When Pb4SnSe2Te3 in R3m (-4.5% biaxial strain in the (0001) plane, other dimensions held) is calculated with GFN1-xTB (tight binding) (remark: without LO-TO splitting), the maximum zone-center phonon frequency (no LO-TO splitting) is 223 cm-1. When Ir2VZn in No. 123 (pressure: 8 GPa) is calculated with DFT (r2SCAN) (remark: without LO-TO splitting), the maximum zone-center phonon frequency (no LO-TO splitting) is 314 cm-1. When VCrNi8 in P4/m is calculated with DFT (r2SCAN) (remark: without LO-TO splitting), the maximum zone-center phonon frequency (no LO-TO splitting) is 284 cm-1. When Ir2MgY2 in No. 71 (pressure: 1.5 GPa) is calculated with hybrid DFT (HSE06) (remark: without LO-TO splitting), the maximum zone-center phonon frequency (no LO-TO splitting) is 338 cm-1. We ran DFT (r2SCAN) on ZrTiSi in I4/mmm (+2.4% biaxial strain in the (001) plane, other dimensions held) (remark: without LO-TO splitting) and found that its maximum zone-center phonon frequency (no LO-TO splitting) is 323 cm-1. We ran DFT (PBEsol) on N4Sc3Ta in No. 65 (remark: without LO-TO splitting) and found that its maximum zone-center phonon frequency (no LO-TO splitting) is 612 cm-1. We ran DFT (PBEsol) on InLiP in No. 164 (remark: without LO-TO splitting) and found that its maximum zone-center phonon frequency (no LO-TO splitting) is 368 cm-1. We ran DFT (r2SCAN) on Ca4HgO5 in No. 87 (remark: without LO-TO splitting) and found that its maximum zone-center phonon frequency (no LO-TO splitting) is 400 cm-1. When FeSi in No. 191 (fixed FeGe cell) is calculated with hybrid DFT (HSE06) (remark: without LO-TO splitting), the maximum zone-center phonon frequency (no LO-TO splitting) is 332 cm-1. In experiments on unstrained FeSi (cubic B20, P213), the highest zone-centre phonon is 436 cm⁻¹ (Raman scattering). When LuPt2Si2 in No. 139 (fixed LuCr2Si2 cell) is calculated with DFT (PBEsol) (remark: without LO-TO splitting), the maximum zone-center phonon frequency (no LO-TO splitting) is 577 cm-1. When CuIn in No. 194 is calculated with DFT-LDA (remark: without LO-TO splitting), the maximum zone-center phonon frequency (no LO-TO splitting) is 262 cm-1. When ordered Cs1.5Rb0.5CuP in No. 6 is calculated with PET-MAD-S 1.6 (machine-learned potential) (remark: without LO-TO splitting), the maximum zone-center phonon frequency (no LO-TO splitting) is 389 cm-1. When NV2Zr in No. 65 is calculated with HISS (remark: doubtful: the k-mesh, or the interpolation on it, may be too coarse; without LO-TO splitting), the maximum zone-center phonon frequency (no LO-TO splitting) is 649 cm-1. When ordered Ga0.4Al0.6P in No. 160 (pressure: 4 GPa) is calculated with DFT (PBEsol) (remark: without LO-TO splitting), the maximum zone-center phonon frequency (no LO-TO splitting) is 483 cm-1. We ran DFT (PBEsol) on ordered Ca2Se0.5S2.5 in No. 8 (remark: without LO-TO splitting) and found that its maximum zone-center phonon frequency (no LO-TO splitting) is 383 cm-1. When Mn3Si in P63/mmc is calculated with SevenNet-0 (machine-learned potential) (remark: not the ground state; without LO-TO splitting), the maximum zone-center phonon frequency (no LO-TO splitting) is 292 cm-1. We ran PET-OMat-S+D3(BJ) (machine-learned potential) on AlS in No. 194 (fixed GaS cell) (remark: without LO-TO splitting) and found that its maximum zone-center phonon frequency (no LO-TO splitting) is 490 cm-1. When LiPSr in No. 187 (biaxially strained by -1.2% in the (11-20) plane) is calculated with DFT (r2SCAN) (remark: without LO-TO splitting), the maximum zone-center phonon frequency (no LO-TO splitting) is 441 cm-1. We ran DFT (PBEsol) on Ag2RhCu in P4mm (remark: without LO-TO splitting) and found that its maximum zone-center phonon frequency (no LO-TO splitting) is 229 cm-1. We ran DFT (r2SCAN) on MgSiO3 in R3c (remark: without LO-TO splitting) and found that its maximum zone-center phonon frequency (no LO-TO splitting) is 859 cm-1. In experiments on MgSiO3 (R-3), the highest zone-centre phonon is 802 cm⁻¹ (powder, 293 K, Raman spectroscopy). We ran DFT (r2SCAN) on HgMn3Se3Te in P3m1 (remark: not the ground state; without LO-TO splitting) and found that its maximum zone-center phonon frequency (no LO-TO splitting) is 216 cm-1. We ran DFT (PBEsol) on Li3Te4V in No. 215 (remark: without LO-TO splitting) and found that its maximum zone-center phonon frequency (no LO-TO splitting) is 380 cm-1. When Al2N in No. 166 is calculated with rVV10 (remark: without LO-TO splitting), the maximum zone-center phonon frequency (no LO-TO splitting) is 571 cm-1. When ordered GaP0.25As0.25Sb0.5 in No. 38 is calculated with DFT (PBEsol) (remark: without LO-TO splitting), the maximum zone-center phonon frequency (no LO-TO splitting) is 315 cm-1.